Simulation summary

With r²SCAN, we obtain for monoclinic Th4P3N2 in C2/m, No. 12 a theoretical energy gap of 0.00 eV.

Calculations on orthorhombic GePSe in Pnna, No. 52 with HSE yield a theoretical energy gap of 2.21 eV.

With HSE, we obtain for tetragonal Te3Se in P4/mmm, No. 123 a theoretical energy gap of 0.00 eV.

With r²SCAN, we obtain for trigonal CoRhPd in P3m1, No. 156 a theoretical energy gap of 0.00 eV.

Calculations on CsMgAsO4 in R-3 with HSE yield a theoretical energy gap of 5.63 eV.

With r²SCAN, we obtain for tetragonal Sr2RhPd4Sn3 in P-4m2, No. 115 a theoretical energy gap of 0.00 eV.

With HSE, we obtain for rhombohedral Mn3Sn2S2 in R-3m, No. 166 a theoretical energy gap of 0.00 eV.

Experimentally, Zr5Ga3 (P63/mcm) has a band gap of 0 eV (D8_8 (Mn5Si3 type), a metal, no gap). Calculations on hexagonal Zr5Ga3 in P63/mcm, No. 193 with r²SCAN yield a theoretical energy gap of 0.00 eV.

Calculations on orthorhombic BH3Se in Pmc21, No. 26 with HSE yield a theoretical energy gap of 5.51 eV.

Measurements on VO2 (phase not stated) find a band gap of 0.6 eV (approximate value). Calculations on monoclinic vanadium dioxide in C2/c, No. 15 with HSE yield a theoretical energy gap of 2.31 eV.

With r2SCAN+rVV10, we obtain for triclinic C15H14O5S in P-1, No. 2 a theoretical energy gap of 2.72 eV.

As measured, SrTa2O6 (Pnma) has a band gap of 4.4 eV (powder, diffuse-reflection absorption spectroscopy). Calculations on monoclinic strontium metatantalate in C2/m, No. 12 with GW (G0W0@r2SCAN) yield a theoretical energy gap of 6.71 eV.

With r²SCAN, we obtain for hexagonal Zr2AlN in P63/mmc, No. 194 a theoretical energy gap of 0.00 eV.

Calculations on rhombohedral CaMg2Cu2Ge2 in R-3m, No. 166 with HSE yield a theoretical energy gap of 0.00 eV.

Calculations on orthorhombic YAuS2 in Pnma, No. 62 with HSE yield a theoretical energy gap of 3.04 eV.

With r²SCAN, we obtain for cubic YAu2Sn in Fm-3m, No. 225 a theoretical energy gap of 0.00 eV.